Calculated properties

Bi2MoO5Br2 (space group Amm2, no. 38) by r²SCAN+rVV10 => density ρ 6.31 g cm⁻³, E_hull (compound itself excluded from the hull) 100 meV/atom, cohesive energy E_c 4.32 eV per atom
Tm2TeS2 (space group Immm) by r²SCAN => density ρ 7.32 g cm⁻³, DOS at E_F 0.109 per eV per atom
LiScZr2O6 (space group Pmc21) by r²SCAN => net magnetic moment μ 0.00 μB/atom
ScIr2Si2 (scandium iridium silicide) (space group P2_1/c, no. 14) by r²SCAN => ΔH_f -1.00 eV per atom
Li2MnFeO4 (lithium manganese iron oxide) (space group P-42_1m, no. 113) by the learned potential PET-OMATPES, at its own relaxed structure and not DFT's => volume after relaxation with a machine learning potential 9.03 Å3/atom, MLFF-predicted E_form after MLFF relaxation -1.964 eV per atom, machine-learned force field energy above the hull of competing phases at MLFF-optimised geometries 86 meV/atom
CoSbS (space group Pca21) by HSE06 => computed minimum direct band gap 1.51 eV [expt.: CoSbS (Pbca): band gap 0.62 eV (single crystal, 10 K, absorption edge in optical conductivity)]
intermetallic SrLaMgAg (space group F-43m, no. 216) by r²SCAN => net magnetic moment μ 0.00 μB/atom
CsFeOSe (space group P4_1, no. 76) by r²SCAN => ΔH_f -1.35 eV per atom
PdTeS (space group Pca2_1, no. 29) by r²SCAN+rVV10 => density ρ 6.38 g cm⁻³, E_hull (compound itself excluded from the hull) 52 meV/atom, cohesive energy E_c 3.64 eV per atom
intermetallic IrInSn (space group P4/nmm, no. 129), treated as non-magnetic by r²SCAN => B_0 125 GPa
YGa2 (space group P6/mmm) by r²SCAN => mean atomic volume 20.8 Å3/atom [expt.: volume 21.05 Å³/atom (diffraction)]
Cu2MnTe2 (copper manganese telluride) (space group P-4m2, no. 115) by r²SCAN+rVV10 => mean atomic volume 23.0 Å3/atom